DFT results

We ran PBE0@PBE on ditantalum pentoxide (Cmmm) (-0.75% axial strain in the [010] direction) and found that its computed band gap is 4.6 eV. Experimentally, unstrained Ta2O5 (Amm2) has a band gap of 4.0 eV (powder, diffuse reflectance). We ran PBE+D3(BJ) on MoSeTe (R3m) and found that its formation energy is -0.5 eV per atom. When Mg<sub>4</sub>TiSnO<sub>8</sub> (P2/m) is calculated with PBEsol, the mean distance from the Ti site to its 6 nearest neighbours is 1.977 Å. We ran PBEsol on Nb<sub>4</sub>AsP<sub>3</sub> (Fdd2) and found that its volume is 16 Å³ per atom. When rutile tin(IV) oxide (P4<sub>2</sub>/mnm) is calculated with PBEsol, the volume is 13 Å³ per atom. Experimentally, it has a volume of 11.91 Å³/atom (diffraction). When beta-quartz silicon(IV) oxide (+0.75% axial strain in the [1-100] direction) is calculated with non-SCC DFTB (tight binding), the energy relative to the unstrained cell is 0.283 meV/atom and the uniaxial stress, positive in tension is 0.942 GPa. We ran r2SCAN+rVV10 on Ge4S6TeSe (Pm) (on the lattice of Sn4S6TeSe) and found that its density of states within about 0.4 eV of the Fermi level is 0.218 states/eV per atom. When LaPd<sub>2</sub>As<sub>2</sub> (I4/mmm) is calculated with PBE (remark: without LO-TO splitting), the highest zone-center phonon frequency is 227 cm⁻¹. We ran MS2 on LiZr2S4 (C2/m) (-3.6% biaxial strain in the (100) plane, other dimensions held) and found that its density of states within about 0.2 eV of the Fermi level is 0.281 states/eV per atom. When WIrO<sub>6</sub> (P4/mmm) ((100)-plane biaxial strain: -0.5%) is calculated with PBE, the computed band gap is 0.0 eV. When MgSnO<sub>2</sub> (P4mm) (under an applied pressure of 2 GPa) is calculated with PBE+D3(BJ) (remark: without LO-TO splitting), the highest zone-center phonon frequency is 600 cm⁻¹. When Sc2InAl2N5 (C2/m) is calculated with HSE06, the computed band gap is 2.7 eV. When cubic BaTiO3 (Pm-3m) (at 6 GPa) is calculated with HSE06, the computed smallest direct gap is 3.321 eV. As measured, BaTiO3 (Pm-3m) at ambient pressure has a band gap of 3.41 eV (thermal gap from high-temperature equilibrium conductivity (above 600 C), conductivity minimum vs PO2). When LaAu (Cmcm) ((001)-plane biaxial strain: -0.5%) is calculated with r2SCAN, the lattice constant a is 3.967 Å, the lattice constant b is 11.48 Å, the lattice constant c is 4.848 Å, the density is 10.10 g/cm³, the mean distance to the nearest neighbour is 3.163 Å and the shortest distance from La to its first shell of neighbours is 3.179 Å. When LaAu (Cmcm) is measured, a = 3.95, b = 11.2, c = 4.78 Å (on the paper's own axes). When CuCr4AlTe8 (F-43m) (-1.2% uniaxial strain along [110]) is calculated with PBE, the volume is 26 Å³ per atom. When Cr<sub>2</sub>Zr<sub>2</sub>C<sub>3</sub>Si (P3m1) (using the Cr<sub>2</sub>Nb<sub>2</sub>C<sub>3</sub>Si cell parameters) is calculated with LDA, the net magnetic moment is 0.0 μB per atom. When MgHF (F-43m) is calculated with PBEsol, the volume is 10 Å³ per atom. We ran PET-MAD-S 1.6 (machine-learned potential) on Pb2F2ClBr (P4mm) and found that its bulk modulus is 45 GPa. When lithium metagallate (P4/mmm) (+0.8% axial strain in the [001] direction) is calculated with HSE06@PBE, the computed smallest direct gap is 3.138 eV. When unstrained LiGaO2 (Pna21) is measured, the band gap is 5.6 eV (powder, optical band gap). We ran PBE on FeCo<sub>4</sub> (I4/mmm) (-2% axial strain in the [100] direction) and found that its computed band gap is 0.0 eV. We ran WC on CoAg (P-6m2) and found that its density of states within about 0.2 eV of the Fermi level is 1.097 states/eV per atom, its mean Fermi velocity is 3.140 10⁵ m/s, its spin polarisation near the Fermi level is -71.88 % and its largest spin moment on one atom is 1.772 μB. When Pt<sub>3</sub>Mg<sub>3</sub>SnSb (Pmm2) is calculated with PBEsol, the formation energy is -0.4 eV per atom. When InGa<sub>2</sub>N<sub>3</sub> (Imm2) is calculated with PBEsol, the shear modulus (Hill average) is 83.66 GPa, the Young's modulus (Hill average) is 215.2 GPa, the Poisson's ratio (Hill average) is 0.286, the Vickers hardness (empirical estimate) is 12.63 GPa and the longitudinal speed of sound in a polycrystal is 6.556 km/s. We ran HSE06@PBE on SnSiO<sub>4</sub> (P2<sub>1</sub>) (-1.5% axial strain in the [001] direction) and found that its computed smallest direct gap is 5.002 eV. We ran PBE on Cd<sub>2</sub>ZnS<sub>2</sub>Se (Imm2) ((010)-plane biaxial strain: -1.6%) (remark: doubtful) and found that its mean electronic relative permittivity is 6.734 and its long-wavelength refractive index (mean over directions) is 2.595. We ran GW (G0W0@PBEsol) on YAl<sub>3</sub>O<sub>6</sub> (R3) and found that its computed band gap is 7.1 eV. We ran revPBE on geikielite (MgTiO3) (R-3) (remark: doubtful) and found that its hole mass (harmonic mean over directions) is 2.586 m_e. We ran PBEsol on CsPbCl<sub>2</sub>Br perovskite (P4/mmm) (-1% axial strain in the [100] direction) (remark: without LO-TO splitting) and found that its highest zone-center phonon frequency is 142 cm⁻¹. We ran r2SCAN on ScInO<sub>3</sub> (P6<sub>3</sub>/mmc) and found that its density is 5.341 g/cm³, its mean distance to the nearest neighbour is 2.108 Å, its lattice constant a is 3.483 Å, its lattice constant c is 12.29 Å and its mean distance from the In site to its 5 nearest neighbours is 2.068 Å. When SnSi<sub>3</sub>C<sub>6</sub> (R3m) is calculated with rev-vdW-DF2, the density is 4.197 g/cm³, the mean distance to the nearest neighbour is 1.805 Å, the lattice constant a is 2.774 Å, the lattice constant c is 48.99 Å and the mean distance from the Sn site to its 4 nearest neighbours is 2.476 Å. We ran PBE on Pb<sub>2</sub>SnTiO<sub>6</sub> (Amm2) (remark: without LO-TO splitting) and found that its highest zone-center phonon frequency is 802 cm⁻¹. We ran PBEsol on NiTi<sub>2</sub>S<sub>2</sub>Se<sub>2</sub> (Cm) and found that its lattice constant a is 12.82 Å, its lattice constant b is 3.420 Å, its lattice constant c is 5.905 Å, its density is 5.436 g/cm³, its mean distance to the nearest neighbour is 2.386 Å and its β of the conventional cell is 117.3 °.